First-principles data

In the lab, NaCaAlF6 (P321) shows a volume of 12.95 Å³/atom (diffraction).
Task: estimate the r2SCAN result for NaCaAlF6 (P312).
Answer: volume 13 Å³/atom

Task: estimate the r2SCAN result for TiCoSi (P-62m).
Answer: volume 13 Å³/atom

Q: What does r2SCAN give for anti-CdI2-type Ti$_2$O (P$\bar{3}$m1)?
A: The volume is 12 Å³/atom.

Q: What does r2SCAN give for Sm$_3$SbO$_7$ (Cmcm)?
A: The volume is 14 Å³/atom.